| Crystal | Space group | System | Functional | Remark | Result | experiment |
|---|---|---|---|---|---|---|
| VPt2S6 | R-3 | spins alternating (10-11) planes | PBEsol+SOC | - | magnetic moment per atom 0.00 μB per atom | - |
| trimanganese silicide | Pm-3n | - | OFR2 | - | magnetic moment per atom 0.56 μB per atom | - |
| yttrium monoselenide | P63mc | - | BLYP | doubtful: it relaxed to a cell whose proportions differ from the given one's by over 8% | bulk modulus B0 42 GPa | YSe (Fm-3m): bulk modulus = 82 GPa (powder, high-pressure energy-dispersive XRD) |
| GaInCu2S4 | I-42m | - | DFT-HSE06 | - | calculated band gap 1.47 eV | - |
| SnMgB4 | P6/mmm | - | r²SCAN+D3(BJ) | - | N(E) within ~0.2 eV of EF 0.275 states/eV per atom | - |
| indium selenide bromide | P63mc | - | PBEsol+D3 | doubtful: the cell is unstable against strain in DFT | bulk modulus B0 33 GPa | - |
| PtRb4As2 | R-3m | at 4.5 GPa | DFT-r2SCAN | - | volume per atom 33.3 A^3/atom | - |
| PbCdTe2 | P4/mmm | - | DFT-r2SCAN | - | N(E) within ~0.2 eV of EF 0.221 states/eV per atom; mean Fermi velocity ⟨vF⟩ 4.792 10⁵ m/s; polycrystalline shear modulus in the Voigt-Reuss-Hill approximation 23.08 GPa; E_VRH 59.24 GPa; elastic stiffness coefficient c11 75.89 GPa; elastic stiffness coefficient c12 42.43 GPa | - |
| wurtzite zinc oxide | P63mc | - | DFT-PBEsol | - | volume per atom 11.9 A^3/atom | volume = 11.90 Å³/atom (293 K, diffraction) |
| Sn2Au2CaSr | P-3m1 | - | DFT-PBEsol | - | calculated band gap 0.00 eV | - |
| Co15Mn | Pm-3m | - | vdW-DF2 | - | magnetic moment per atom 1.81 μB per atom | - |
| TaMn2Ga | P4/mmm | +3.6% biaxial strain in the (001) plane, other dimensions held | vdW-DF-cx | - | magnetic moment per atom 0.53 μB per atom | - |